Computed values

tetragonal In5Ru4Fe (P4/mmm, No. 123), external pressure of 7.5 GPa by DFT-PBEsol => a 3.153 Å, lattice parameter c 15.52 Å, D_calc 11.13 g/cm^3, nearest-neighbor distance averaged over all atoms 2.708 Å, shortest In nearest-neighbour distance 2.686 Å, longest In–X distance (X = first-shell neighbor) 3.153 Å
tetragonal NiLiNaKO2 (I-4m2, No. 119) by PET-OMat-S (machine-learned potential) (remark: without LO-TO splitting) => highest-frequency Γ mode without LO–TO splitting 648 cm⁻¹
orthorhombic PdTl2F3Br (Amm2, No. 38), +2.25% shear deformation between [001] and [100] by DFT-HSE06 => nearest-neighbor distance averaged over all atoms 2.288 Å, shortest Pd nearest-neighbour distance 1.968 Å, longest Pd–X distance (X = first-shell neighbor) 2.015 Å
monoclinic TaNb2TiC4 (P2/m, No. 10), lattice parameters set to TiW2TaC4 values by DFT-r2SCAN => nearest-neighbor distance averaged over all atoms 2.178 Å, average of the 6 shortest interatomic distances from the Nb site 2.206 Å
InSc3N4 (Imm2) by GAM => calculated E_gap 1.50 eV
epsilon-Ti2N (P42/mnm) by SCAN => average volume per atom 12.3 Å³/atom; vs measured: volume = 12.37 Å³/atom (diffraction)
tetragonal Mo2W5Nb (P4/mmm, No. 123) by HISS (remark: doubtful: it includes the strain energy of another functional's geometry) => energy per atom referenced to the I4/mmm atomic arrangement 0.461 meV atom⁻¹
Ga2S2Te (I41md), +0.5% uniaxial strain along [100] by LAK => reciprocal of the direction-averaged inverse hole effective mass 1.716 m₀
NaSnF2Cl (P21/m) by DFT-HSE06 => average volume per atom 19.7 Å³/atom
LaZnGa2 (Cmcm) by DFT-PBEsol => D_calc 7.069 g/cm^3, nearest-neighbor distance averaged over all atoms 2.714 Å, a 4.499 Å, b-axis length 10.61 Å, lattice parameter c 6.766 Å, average of the 17 shortest interatomic distances from the La site 3.367 Å
monoclinic Cu3K2CsC6 (C2/m, No. 12) by DFT-r2SCAN => reciprocal of the direction-averaged inverse hole effective mass 1.004 m₀
Y3Co7Ru2 (R-3m) by DFT-PBEsol => average volume per atom 14.3 Å³/atom
trigonal Zn4HgCdSe6 (P3m1, No. 156) by B1WC => calculated minimum direct band gap 1.089 eV
orthorhombic NiPtFe3Mn (Pmm2, No. 25) by DFT-HSE06 => magnetic moment per atom 2.32 μ_B/atom
monoclinic NiSrP6 (C2/m, No. 12) by PET-OMat-S (machine-learned potential) (remark: without LO-TO splitting) => highest-frequency Γ mode without LO–TO splitting 454 cm⁻¹
rhombohedral Cr2Ti2HfN5 (R3m, No. 160) by DFT-PBEsol => average volume per atom 9.4 Å³/atom
tetragonal In4CuPd5 (P4/mmm, No. 123) by PET-OMat-S (machine-learned potential) => formation energy per atom -0.44 eV/atom
hexagonal IrTiGe (P-6m2, No. 187) by DFT-PBEsol => average volume per atom 14.7 Å³/atom
Zn4P2ClI (R-3m) by DFT-r2SCAN => formation energy per atom -0.33 eV/atom
monoclinic BiLuH2O2S2 (Pm, No. 6), lattice parameters set to YLuH2O2S2 values by HLE16 => me* 0.48 m₀
rhombohedral Sn5S2SeTe2 (R-3m, No. 166), +0.8% (0001) biaxial strain by DFT-PBEsol => calculated E_gap 0.00 eV
hexagonal Mn3N (P-6m2, No. 187) by DFT-HSE06 => calculated E_gap 0.00 eV
La2Au6Si (P-3m1) by DFT-HSE06 => formation energy per atom -0.60 eV/atom
Y2Cu4As5 (I4/mmm), +1.6% uniaxial strain along [110] by DFT-r2SCAN => average volume per atom 17.9 Å³/atom